DFT results

Lu2BiSbO6 (space group R3), +1% biaxial strain in the (0001) plane | PBEsol | cell volume per atom: 15.6 Å³ per atom
GeSi5 (space group Imm2) | r²SCAN | cell volume per atom: 20.5 Å³ per atom
ZrPd2 (space group I4/mmm) | MACE-MPA-0 (machine-learned potential) | cell volume per atom: 17.8 Å³ per atom
K3CuO2 (space group Ibam) | HSE06 | cell volume per atom: 20.3 Å³ per atom
Ag2ScGaSe4 (space group I-4) | WC | cell volume per atom: 25.6 Å³ per atom
ZnGeAs2 (zinc germanium diarsenide) (space group Pna21) | MACE-MPA-0 (machine-learned potential) | cell volume per atom: 23.5 Å³ per atom [expt.: ZnGeAs2 (I-42d): volume 22.40 Å³/atom (diffraction)]
MgZr3N (space group Pm-3m) | MACE-MPA-0 (machine-learned potential) | cell volume per atom: 18.5 Å³ per atom
MgRuO4 (space group Pnc2), -0.8% biaxial strain in the (001) plane | HSE06 | cell volume per atom: 10.6 Å³ per atom
InTe (indium(II) telluride) (space group R3m) | rev-vdW-DF2 | cell volume per atom: 36.1 Å³ per atom [expt.: InTe (Fm-3m): volume 29.22 Å³/atom (diffraction)]
CaMgSeS (space group Amm2) | HSE06 | cell volume per atom: 24.0 Å³ per atom
antiperovskite La3InO (space group Pm-3m), +1.5% uniaxial strain along [110] | SevenNet-l3i5 (machine-learned potential) | cell volume per atom: 26.9 Å³ per atom
Cs2Sr2PBi (space group P4mm), +3% biaxial strain in the (100) plane | r²SCAN | cell volume per atom: 46.7 Å³ per atom
RbNaAu2SeS (space group Amm2) | r²SCAN | cell volume per atom: 29.0 Å³ per atom
Al3BAs4 (space group Amm2) | PBEsol | cell volume per atom: 20.4 Å³ per atom
Rb2Pt3Te4 (space group Fmmm) | LDA | cell volume per atom: 29.3 Å³ per atom
Ti3WC4 (space group R-3m) | GFN1-xTB (tight binding) | cell volume per atom: 9.6 Å³ per atom
TiTe2 (titanium(IV) telluride) (space group P63/mmc) | rVV10 | cell volume per atom: 28.0 Å³ per atom [expt.: TiTe2 (P-3m1): volume 26.76 Å³/atom (diffraction)]
MgScCu2 (space group Fm-3m) | r²SCAN | cell volume per atom: 16.0 Å³ per atom
Zn3S2Te (space group I-4m2), -1% uniaxial strain along [001] | LDA | cell volume per atom: 21.6 Å³ per atom
Mg2In3GaO8 (space group R-3m) | PET-OMAD-S (machine-learned potential) | cell volume per atom: 12.2 Å³ per atom
MgSc2HfO6 (space group R3) | r²SCAN | cell volume per atom: 11.6 Å³ per atom
Sc2AgSn (space group Fm-3m) | PET-OMat-S (machine-learned potential) | cell volume per atom: 21.5 Å³ per atom
MgO (magnesium monoxide) (space group P3m1) | PBEsol | cell volume per atom: 11.9 Å³ per atom [expt.: MgO (Fm-3m): volume 9.34 Å³/atom (diffraction)]
Cd3MgS2Te2 (space group R3m) | PBEsol | cell volume per atom: 28.8 Å³ per atom